Calculated properties

## Be2PbGeP4 (space group I-4)
r2SCAN meta-GGA results
ρ_calc: 4.57 g/cm3
E_compound − E_competing phases: 121 meV/atom
cohesive energy: 3.68 eV atom⁻¹

## MnP-type PdGe (space group Pnma), dilute P solute
r2SCAN meta-GGA results
ΔH_sol(P): 0.17 eV
enthalpy of solution of P at saturation: 0.55 eV
V(cell with one P solute) − V(pristine cell): -1.8 Å³

## CdCu₂SiSeS₃ (space group Cm)
r2SCAN+rVV10 results
ρ_calc: 4.69 g/cm3
E_compound − E_competing phases: 12 meV/atom
cohesive energy: 3.88 eV atom⁻¹

## NbPr₂SbO₈ (space group I4̄m2)
r2SCAN meta-GGA results
atomic volume: 16.2 A^3/atom

## Zr₂₃FeN₁₂ (space group Pmm2)
r2SCAN meta-GGA results
atomic volume: 15.9 A^3/atom

## PdIn2 (space group Fm-3m), (110) surface
r2SCAN+rVV10 results
surface energy σ: 1.11 J/m^2

## Ag2PbSe2 (space group P-3m1), (10-11) surface
r2SCAN+rVV10 results
depth of the conduction band minimum below the vacuum level in semilocal DFT: 4.38 eV
VBM depth below vacuum (semi-local functional): 4.97 eV

## In₂PdLa (space group Cmcm), neutral La monovacancy (VLa), La-rich
r2SCAN meta-GGA results
ΔEf: 2.56 eV

## Al₃Ir₄Li (space group I4/mmm)
r2SCAN, from the Fermi surface results
directionally averaged Drude plasma energy: 7.23 eV

## cubic MoF₆, (110) slab
r2SCAN+rVV10 results
surface energy σ: 0.04 J/m^2

## SnGa₄Sb₂Te (space group I4̄2m), O interstitial (Oᵢ)
r2SCAN+rVV10 results
ΔV_rel(O_i): 13.1 Å³
change in total magnetic moment of the cell on adding one O atom: 0.00 Bohr magnetons

## Fe2GeO4 (space group Fd-3m)
r2SCAN+U results
B0: 186 GPa
experimental value: bulk modulus 196 GPa

## Ce4Pd3Bi8 (space group P-4m2), (001) surface
RPBE results
DFT-RPBE adsorption energy E_ads of H: 0.27 eV

## Zr6PtSb2 (space group P-62m), (10-10) surface
r2SCAN meta-GGA results
work function: 3.94 eV

## CsTaWO6 (space group Imma)
r2SCAN+rVV10 results
ρ_calc: 7.09 g/cm3
E_compound − E_competing phases: 5 meV/atom
cohesive energy: 6.58 eV atom⁻¹

## LiMoS2 (space group P-1)
r2SCAN+rVV10 results
net spin moment: 0.00 μB/atom

## MgCdPo2 (space group R3m)
r2SCAN+rVV10 results
B0: 35 GPa

## Mn₅GeSi₂ (space group Cmcm)
r2SCAN+rVV10 results
atomic volume: 12.9 A^3/atom

## HfV2O6 (space group Pbcn)
r2SCAN+U results
remark: the magnetic order is undecided
maximum local moment m_max: 0.80 Bohr magnetons
magnetisation μ0M: 0.26 T
energy of the lowest non-ferromagnetic order relative to the ferromagnetic state: 1 meV per magnetic atom

## Ag2Zn(CO3)2 (space group R-3), (01-18) surface
r2SCAN meta-GGA results
IP: 5.62 eV

## Y₂CaO₄ (space group Pnma)
HSE06 hybrid DFT results
computed E_gap: 5.38 eV

## Al2Te4O11 (space group P21/c)
r2SCANh results
formation energy from the elements: -1.72 eV atom⁻¹

## Pd₂Sr₂Si (space group C2/c)
r2SCAN+rVV10 results
formation energy from the elements: -0.69 eV atom⁻¹

## CuAgSe₂ (space group C2/m)
r2SCAN meta-GGA results
ρ_calc: 6.62 g/cm3
E_compound − E_competing phases: 13 meV/atom
cohesive energy: 3.10 eV atom⁻¹
N(EF): 0.24 per eV per atom

## TlGe₃SbTe₅ (space group R3m)
evGW0 from r2SCAN results
minimum vertical QP gap in eigenvalue-only self-consistent GW with fixed W (evGW0): 0.82 eV

## Zr₈C₂O (space group C2/m), (100) slab
r2SCAN meta-GGA results
surface energy σ: 1.89 J/m^2

## Al₂MgCa₄Si₃O₁₄ (space group P1)
HSE06 hybrid DFT results
computed E_gap: 6.03 eV

## Ir₂SrGe₂ (space group I4/mmm)
DFT-LDA results
B0: 122 GPa

## BaGdO2 (space group R-3m), (11-26) surface
r2SCAN meta-GGA results
work function: 2.44 eV

## Mo₅B₆ (space group Cmmm)
r2SCAN meta-GGA results
net spin moment: 0.00 μB/atom

## RhNiAs₆ (space group C2/m)
r2SCAN meta-GGA results
shear elastic modulus: 67 GPa
Young's modulus (Y): 168 GPa

## cubic Mn₇CaO₁₂
r2SCAN meta-GGA results
atomic volume: 10.0 A^3/atom
experimental value: Mn7CaO12 (R-3): volume 10.01 Å³/atom (293 K, diffraction)